When Pd2KRbF6 [Fm-3m] is calculated with r2SCAN, the ρ_calc is 4.77 g/cm^3, the energy relative to the most stable decomposition products is -1 meV/atom and the cohesive energy E_c is 3.64 eV/atom.
We ran r2SCAN on Zr4AlAs [P4/mcc] and found that its net spin moment is 0.00 μB per atom.
We ran the RPA on formation and cohesion (on PBEsol's orbitals) on D019 AlTi3 (remark: from hcp Ti) and found that its ACFDT-RPA formation energy is -0.28 eV/atom. In the lab, AlTi3 (P63/mmc) shows a formation enthalpy of -96 kJ/mol.
When stannite-type SnCoCu2S4 is calculated with PBE, the net spin moment is 0.00 μB per atom.
We ran PBE on CrTiO4 [I41md] and found that its ρ_calc is 4.48 g/cm^3, its energy relative to the most stable decomposition products is 64 meV/atom, its cohesive energy E_c is 6.06 eV/atom and its density of states at the Fermi level is 0.25 per eV per atom.
When AlHgF5 [Immm] is calculated with r2SCAN, the calculated bandgap is 3.48 eV.
We ran r2SCAN on La2Ni2In [P4/mbm] and found that its ρ_calc is 7.51 g/cm^3, its energy relative to the most stable decomposition products is 16 meV/atom, its cohesive energy E_c is 4.35 eV/atom and its density of states at the Fermi level is 0.68 per eV per atom.
When Ba3AsN [Pnma] is calculated with r2SCAN+rVV10, the net spin moment is 0.00 μB per atom.